DFT-LDA predicts that cubic CdMgV4O8 (F-43m) has a volumetric mass density of 5.439 g/cc, a mean distance to the closest neighbouring atom of 1.951 Å, a length of lattice vector a of 8.302 Å and an average distance from the Mg site to its 4 nearest neighbors of 1.863 Å.

DFT (PBEsol) predicts that trigonal Bi3ScO6 (P3m1) has a volumetric mass density of 9.018 g/cc, a mean distance to the closest neighbouring atom of 2.283 Å, a length of lattice vector a of 3.718 Å, a length of lattice vector c of 11.81 Å and an average first-shell bond length around the Bi site of 2.409 Å.

DFT-LDA predicts that tetragonal Al3AsSb2 (I-4m2) has a volumetric mass density of 4.158 g/cc, a mean distance to the closest neighbouring atom of 2.564 Å, a length of lattice vector a of 4.224 Å, a length of lattice vector c of 17.88 Å and an average distance from the Al site to its 4 nearest neighbors of 2.586 Å.

DFT (PBE) gives CaGa5 (F-43m) a volumetric mass density of 5.187 g/cc, a mean distance to the closest neighbouring atom of 2.953 Å, a length of lattice vector a of 7.925 Å and an average first-shell bond length around the Ga site of 3.010 Å.

DFT (PBE) gives rhombohedral Mg4TeSe3 (R3m) a volumetric mass density of 3.340 g/cc, a mean distance to the closest neighbouring atom of 2.618 Å, a length of lattice vector a of 4.326 Å, a length of lattice vector c of 42.48 Å and an average distance from the Te site to its 4 nearest neighbors of 2.760 Å.

PBE+D3(BJ) gives tetragonal CuSn2ZnO4 (P4mm) a volumetric mass density of 6.174 g/cc, a mean distance to the closest neighbouring atom of 2.054 Å, a length of lattice vector a of 3.846 Å, a length of lattice vector c of 7.825 Å and an average distance from the Cu site to its 4 nearest neighbors of 1.954 Å.

DFT (PBEsol) predicts that zinc-blende GeC (F-43m) has a volumetric mass density of 5.914 g/cc, a mean distance to the closest neighbouring atom of 1.976 Å, a length of lattice vector a of 4.564 Å and a minimum pair distance r_min around Ge sites of 1.976 Å.

DFT (r2SCAN) gives monoclinic WNbCN (Pm) a volumetric mass density of 10.84 g/cc, a mean distance to the closest neighbouring atom of 2.044 Å, a length of lattice vector a of 5.288 Å, a lattice parameter b of 3.030 Å, a length of lattice vector c of 5.989 Å and an angle between the a and c axes of the conventional cell of 105.0 degrees.

Experimentally, Rb2WCl6 (Fm-3m) has a = 9.957 Å (293 K, diffraction). DFT (PBEsol) gives vacancy-ordered double perovskite Rb2WCl6 (Fm-3m) a volumetric mass density of 3.959 g/cc, a mean distance to the closest neighbouring atom of 2.610 Å, a length of lattice vector a of 9.838 Å and an average distance from the Rb site to its 12 nearest neighbors of 3.480 Å.

As measured, Pr2O3 (hexagonal, P-3m1) has a density of 7.07 g/cm³. DFT (PBEsol) gives Pr2O3 (P6/mmm) a volumetric mass density of 5.427 g/cc, a mean distance to the closest neighbouring atom of 2.354 Å, a length of lattice vector a of 6.117 Å, a length of lattice vector c of 3.114 Å and a minimum pair distance r_min around Pr sites of 2.354 Å.

When Ag2S (acanthite, P21/c) is measured, the density is 7.2 g/cm³ (printed as specific gravity). DFT (PBEsol) gives cubic Ag2S (Pn-3m) a volumetric mass density of 5.441 g/cc, a mean distance to the closest neighbouring atom of 2.307 Å, a length of lattice vector a of 5.328 Å and an average distance from the Ag site to its 2 nearest neighbors of 2.307 Å.

DFT (r2SCAN) predicts that tetragonal InAgZr2O6 (I-42m) has a volumetric mass density of 6.439 g/cc, a mean distance to the closest neighbouring atom of 2.160 Å, a length of lattice vector a of 5.605 Å, a length of lattice vector c of 8.227 Å and an average distance from the Zr site to its 6 nearest neighbors of 2.093 Å.

DFT-LDA gives rhombohedral Ga4AlIn3P8 (R3m) a volumetric mass density of 4.330 g/cc, a mean distance to the closest neighbouring atom of 2.370 Å, a length of lattice vector a of 7.858 Å, a length of lattice vector c of 19.33 Å and an average distance from the P site to its 4 nearest neighbors of 2.411 Å.

DFT (PBEsol) gives tetragonal La6ZnAlC2 (P4/mmm) a volumetric mass density of 5.857 g/cc, a mean distance to the closest neighbouring atom of 2.773 Å, a length of lattice vector a of 5.130 Å, a length of lattice vector c of 10.23 Å and an average distance from the Al site to its 12 nearest neighbors of 3.622 Å.

DFT (PBE) gives hexagonal HfSiC2 (P6_3mc) a volumetric mass density of 7.188 g/cc, a mean distance to the closest neighbouring atom of 1.958 Å, a length of lattice vector a of 3.371 Å, a length of lattice vector c of 10.82 Å and an average distance from the Hf site to its 4 nearest neighbors of 2.132 Å.

In experiments on RhMg (Pm-3m), a = 3.099 Å (X-ray powder diffraction). DFT (PBEsol) predicts that CsCl-type RhMg has a volumetric mass density of 7.202 g/cc, a mean distance to the closest neighbouring atom of 2.671 Å, a length of lattice vector a of 3.084 Å and an average distance from the Mg site to its 8 nearest neighbors of 2.671 Å.

DFT (PBE) gives orthorhombic SnSi3O8 (Immm) a volumetric mass density of 4.996 g/cc, a mean distance to the closest neighbouring atom of 1.812 Å, a length of lattice vector a of 5.681 Å, a lattice parameter b of 6.118 Å, a length of lattice vector c of 6.330 Å and an average distance from the Sn site to its 6 nearest neighbors of 2.014 Å.

DFT (PBEsol) predicts that Pd3Hg (Pm-3m) has a volumetric mass density of 13.73 g/cc, a mean distance to the closest neighbouring atom of 2.812 Å, a length of lattice vector a of 3.977 Å and an average distance from the Pd site to its 12 nearest neighbors of 2.812 Å.

DFT (PBEsol) gives monoclinic Mg4TiSnO8 (P2/m) a volumetric mass density of 4.362 g/cc, a mean distance to the closest neighbouring atom of 2.006 Å, a length of lattice vector a of 5.134 Å, a lattice parameter b of 3.005 Å, a length of lattice vector c of 9.668 Å and an angle between the a and c axes of the conventional cell of 90.17 degrees.

DFT (PBE) predicts that Cd3ZnO4 (C2/m) has a volumetric mass density of 7.637 g/cc, a mean distance to the closest neighbouring atom of 2.270 Å, a length of lattice vector a of 10.95 Å, a lattice parameter b of 3.288 Å, a length of lattice vector c of 5.728 Å and an angle between the a and c axes of the conventional cell of 100.1 degrees.

DFT (PBEsol) predicts that Pb4S3Se (Imma) has a volumetric mass density of 7.915 g/cc, a mean distance to the closest neighbouring atom of 2.939 Å, a length of lattice vector a of 5.950 Å, a lattice parameter b of 5.950 Å and a length of lattice vector c of 23.80 Å.

DFT (PBEsol) predicts that hexagonal Au2PdSn (P-6m2) has a volumetric mass density of 12.69 g/cc, a mean distance to the closest neighbouring atom of 2.722 Å, a length of lattice vector a of 4.122 Å, a length of lattice vector c of 5.505 Å and an average distance from the Pd site to its 6 nearest neighbors of 2.735 Å.

DFT (PBE) gives cubic Sc6Lu2CN (Fm-3m) a volumetric mass density of 5.315 g/cc, a mean distance to the closest neighbouring atom of 2.501 Å, a length of lattice vector a of 9.310 Å and an average distance from the Lu site to its 12 nearest neighbors of 3.292 Å.

DFT (PBEsol) gives monoclinic Co3Fe (C2/m) a volumetric mass density of 9.127 g/cc, a mean distance to the closest neighbouring atom of 2.441 Å, a length of lattice vector a of 8.170 Å, a lattice parameter b of 2.467 Å, a length of lattice vector c of 4.264 Å and an angle between the a and c axes of the conventional cell of 100.0 degrees.

DFT (PBE) gives tetragonal LiMg6CrO8 (P4/mmm) a volumetric mass density of 3.665 g/cc, a mean distance to the closest neighbouring atom of 2.047 Å, a length of lattice vector a of 4.193 Å, a length of lattice vector c of 8.574 Å and an average distance from the Cr site to its 6 nearest neighbors of 2.054 Å.

Measurements on CsF (Fm-3m) find a density of 4.5 g/cm³ (B1) and a = 6.01 Å (cF8). r²SCAN+rVV10 gives rocksalt CsF (Fm-3m) a volumetric mass density of 4.793 g/cc, a mean distance to the closest neighbouring atom of 2.974 Å, a length of lattice vector a of 5.949 Å and an average distance from the Cs site to its 6 nearest neighbors of 2.974 Å.

DFT (PBE) predicts that Na3RbF4 (Imma) (Imma order with 50% unlike pairs) has a volumetric mass density of 2.834 g/cc, a length of lattice vector a of 7.239 Å, a lattice parameter b of 10.23 Å and a length of lattice vector c of 7.296 Å.

Experiment gives VO2 (P21/c) a density of 4.65 g/cm³ and a = 5.756, b = 4.529, c = 5.378 Å (powder XRD at room temperature, on the paper's own axes). DFT (PBE) predicts that VO2 (P21/c) has a volumetric mass density of 4.915 g/cc, a mean distance to the closest neighbouring atom of 1.930 Å, a length of lattice vector a of 4.780 Å, a lattice parameter b of 4.820 Å, a length of lattice vector c of 4.966 Å and an angle between the a and c axes of the conventional cell of 101.6 degrees.

DFT (PBEsol) gives LiNbSe3 (R-3c) a volumetric mass density of 5.087 g/cc, a mean distance to the closest neighbouring atom of 2.527 Å, a length of lattice vector a of 6.750 Å, a length of lattice vector c of 16.71 Å and an average distance from the Se site to its 3 nearest neighbors of 2.536 Å.

DFT (PBEsol) predicts that hexagonal NbMoN2 (P-6) has a volumetric mass density of 8.230 g/cc, a mean distance to the closest neighbouring atom of 2.042 Å, a length of lattice vector a of 5.145 Å, a length of lattice vector c of 5.725 Å and an average first-shell bond length around the Mo site of 2.058 Å.

DFT (PBEsol) gives orthorhombic SrSnS2 (Pmm2) a volumetric mass density of 4.403 g/cc, a mean distance to the closest neighbouring atom of 2.842 Å, a length of lattice vector a of 4.143 Å, a lattice parameter b of 5.861 Å, a length of lattice vector c of 4.201 Å and an average distance from the Sr site to its 6 nearest neighbors of 2.947 Å.

DFT (PBEsol) gives ReMoO6 (P4mm) a volumetric mass density of 5.814 g/cc, a length of lattice vector a of 5.330 Å and a length of lattice vector c of 3.802 Å.